Computed values

vdW-DF run on tetragonal SrHfO3 [I4/mcm] finished: heat of formation = -3.69 eV atom⁻¹; vs experimental value: SrHfO3 (monoclinic): formation enthalpy -1827 kJ/mol
rev-vdW-DF2 run on ordered Sn0.5Ge0.5Te [Pmn2_1, no. 31] finished: N(EF) = 0.028 states/eV per atom
PBEsol run on CoPtNi2 [P2/m, no. 10] finished: density of electronic states g(E) within roughly 0.2 eV on either side of the Fermi level = 1.319 states/eV per atom, average vF = 2.569 10⁵ m/s, spin polarisation near the Fermi level = -68.81 %, largest local magnetic moment (spin contribution) = 1.706 μB, direction-averaged Drude plasma frequency = 5.945 eV, product of resistivity and electron mean free path, averaged over directions = 5.837 10⁻¹⁶ Ω m²
LDA run on ordered Rb0.75Cs0.25Cl0.75I0.25 [Pm-3m, no. 221], +2% axial strain in the [110] direction finished: CBM effective mass = 0.37 m_e
PET-OMat-S (machine-learned potential) run on MgBi2TiO6 [R3, no. 146], under biaxial strain of +0.8% in the (0001) plane finished: volume per atom = 13.1 Å³/atom
LDA run on Sn3SO6 [P2_1/m, no. 11] finished: heat of formation = -1.49 eV atom⁻¹
PBE+D3(BJ) run on PbSnAs2 [R3m, no. 160], using the PbSnP2 cell parameters finished: theoretical bandgap = 0.00 eV
HSE06@PBE run on ordered Sn1.5Ge0.5SiN4 [Pm, no. 6] finished: theoretical Eg^dir = 2.300 eV
PBE run on ordered ZnSe0.5Te0.5 [R3m, no. 160] finished: second-order elastic constant C33 = 93.34 GPa, second-order elastic constant C44 = 21.27 GPa, Poisson's ratio (Hill) = 0.286, longitudinal sound velocity vl (polycrystalline) = 3.913 km s⁻¹, transverse sound velocity vt of the polycrystalline aggregate = 2.142 km s⁻¹, θD from elastic constants = 238.5 K
PBE run on In2GeSnO7 [Cm] (remark: without LO-TO splitting) finished: highest optical phonon frequency at Γ = 883 cm-1
PBEsol run on Ce4Se3O4 [Amm2, no. 38] finished: volume per atom = 18.3 Å³/atom; vs experimental value: volume 20.32 Å³/atom (293 K, diffraction)
PBEsol run on CSi3 [P-4m2, no. 115] finished: volume per atom = 14.6 Å³/atom